[GGA-PBEsol] AlSc4N5 (I4/m, #87): volume = 10.6 Å³ per atom
[GGA-PBEsol] In2AsSb (P-4m2, #115): volume = 31.4 Å³ per atom
[GGA-PBEsol] AgInCuSn (Pm, #6), P = 1.5 GPa: volume = 19.2 Å³ per atom
[PBE+D3(BJ)] α-beryllium sulfate: volume = 11.6 Å³ per atom [experiment: volume 11.59 Å³/atom (diffraction)]
[MACE-MPA-0 (machine-learned potential)] BaLaBiH8 (C2, #5): volume = 14.4 Å³ per atom
[GGA-PBE] FePt2Ni (P4/mmm, #123), P = 3 GPa: volume = 13.6 Å³ per atom
[GGA-PBE] FePdSb6 (C2/m, #12): volume = 25.2 Å³ per atom
[SevenNet-0 (machine-learned potential)] Pd4B3 (C2/c): volume = 11.5 Å³ per atom
[PET-OMat-S (machine-learned potential)] Ni3Pd (Cmmm, #65), P = 16 GPa: volume = 11.3 Å³ per atom
[GGA-PBEsol] HgZnSe2 (P3m1, #156): volume = 25.6 Å³ per atom
[GGA-PBE] TaNb3C2N2 (C2/m, #12), +4.5% (100) biaxial strain: volume = 11.6 Å³ per atom
[r²SCAN] HfZr2GeO8 (Amm2, #38), P = 6 GPa: volume = 10.6 Å³ per atom